DFT results

BaV2O10P2 (P21/c, no. 14) by HSE -> size of the largest magnetic moment inside any vanadium atomic sphere 0.72 μB
RaCuTe2O7 (Ama2) by HSE -> size of the largest magnetic moment inside any copper atomic sphere 0.75 μB
InMnSrBr5 (C2/c, no. 15) by HSE -> size of the largest magnetic moment inside any manganese atomic sphere 4.44 μB
CrBa2N3 (Cmcm, no. 63) by HSE -> size of the largest magnetic moment inside any chromium atomic sphere 0.73 μB
Mn2Ge2O7 (C2/m, no. 12) by HSE -> size of the largest magnetic moment inside any manganese atomic sphere 3.41 μB
BiAg3Cl7 (Cm, no. 8) by HSE -> size of the largest magnetic moment inside any silver atomic sphere 0.35 μB, size of the largest magnetic moment inside any chlorine atomic sphere 0.12 μB
V3FeMg2O11 (P-1, no. 2) by HSE -> size of the largest magnetic moment inside any iron atomic sphere 4.03 μB
Mg2VP3O11 (P21/c, no. 14) by HSE -> size of the largest magnetic moment inside any vanadium atomic sphere 1.53 μB
La2MgNbO6 (R-3) by HSE -> size of the largest magnetic moment inside any niobium atomic sphere 0.42 μB
TiRb3F6 (P-1, no. 2) by HSE -> size of the largest magnetic moment inside any titanium atomic sphere 0.72 μB
Au2YO4 (C2/c, no. 15) by HSE -> size of the largest magnetic moment inside any gold atomic sphere 0.49 μB, size of the largest magnetic moment inside any oxygen atomic sphere 0.13 μB
C5H10CuO6 (P21, no. 4) by HSE -> size of the largest magnetic moment inside any copper atomic sphere 0.77 μB
Tl3VCl6 (P21/c) by HSE -> size of the largest magnetic moment inside any vanadium atomic sphere 1.76 μB
γ-V2CoO6 by HSE -> size of the largest magnetic moment inside any cobalt atomic sphere 2.60 μB [observed: V2CoO6 (C2/m): ordered moment 4.77 μB (for Co, including a large orbital part, at 4 K, by neutron diffraction, on a powder)]
K2NiP2O6 (R-3m) by HSE -> size of the largest magnetic moment inside any nickel atomic sphere 1.77 μB
CuRbCsF4 (Cmcm, no. 63) by HSE -> size of the largest magnetic moment inside any copper atomic sphere 0.82 μB